Computed values

When monoclinic La2LuY3Bi6 (No. 12) is calculated with HSE06 hybrid DFT, the volume per atom is 32.8 Å^3/atom.
We ran DFT (PBEsol) on tetragonal LiLaCoAl2 (No. 123) and found that its C33 is 137.9 GPa, its C44 is 35.37 GPa, its Poisson's ratio from the Hill-averaged bulk and shear moduli is 0.232, its longitudinal acoustic velocity (polycrystalline average) is 5.483 km s⁻¹, its transverse acoustic velocity vT in polycrystalline form is 3.239 km s⁻¹ and its θD^el is 401.3 K.
When γ-TiCu (-2.4% biaxial strain in the (100) plane) is calculated with PET-OMAD-S (machine-learned potential), the total energy per atom referenced to zero strain is 6.711 meV/atom and the average in-plane stress (σxx + σyy)/2 (tensile > 0) is -3.317 GPa.
When trigonal NaLiHfF6 (No. 149) is calculated with PET-MAD-S 1.6 (machine-learned potential), the formation energy per atom is -3.68 eV/atom.
When orthorhombic CaSn2Se3 (No. 71) is calculated with HSE03, the calculated Eg is 0.71 eV.
We ran DFT-LDA on monoclinic TaWSe3S (No. 6) (+1.5% biaxial strain in the (001) plane, other dimensions held) and found that its mean density of states in a window of roughly ±0.2 eV centred on EF is 0.496 states/eV per atom.
When SrCuSi (P-6m2) is calculated with r2SCAN meta-GGA, the mean density of states in a window of roughly ±0.2 eV centred on EF is 0.525 states/eV per atom, the average vF is 5.485 10⁵ m/s, the polarization-averaged intraband plasma energy is 4.919 eV, the Drude plasma frequency for light polarized in the basal plane is 5.910 eV, the Drude plasma energy ħω_p along the c axis is 1.654 eV and the direction-averaged resistivity scaling figure of merit (ρ0λ) is 14.78 10⁻¹⁶ Ω m².
When rhombohedral AuIrS2 (No. 166) (+2% uniaxial strain along [0001], other dimensions held) is calculated with r2SCAN meta-GGA, the calculated Eg is 1.19 eV.
When CsNa2Sc3Se6 (Cm) is calculated with PET-OMat-S (machine-learned potential), the formation energy per atom is -1.51 eV/atom.
When tetragonal Na2AgAsSe4 (No. 82) is calculated with r2SCAN meta-GGA, the effective mass of electrons is 4.15 m0.
When tetragonal MoNiSi2 (No. 129) is calculated with HSE06 hybrid DFT, the calculated Eg is 0.00 eV.
We ran PET-MAD-S 1.6+D3(BJ) (machine-learned potential) on monoclinic Sn2STeSe2 (No. 8) (remark: doubtful: it relaxed to a cell whose proportions differ from the given one's by over 8%) and found that its formation energy per atom is -0.28 eV/atom.
When orthorhombic CoNiCuIn (No. 47) is calculated with DFT (PBEsol), the volume per atom is 12.8 Å^3/atom.
We ran PET-OMAD-S (machine-learned potential) on orthorhombic RuB2 and found that its volume per atom is 8.8 Å^3/atom. As measured, it has a volume of 8.97 Å³/atom (diffraction).
When tetragonal CdCN2 (No. 122) (-1.5% biaxial strain in the (100) plane) is calculated with HSE06 hybrid DFT, the softest optical mode frequency at q = 0 (negative if unstable) is 31.58 cm⁻¹.
We ran WC on trigonal TlGeSbI6 (No. 149) and found that its directional harmonic mean hole mass ⟨1/mh*⟩⁻¹ is 0.352 m0.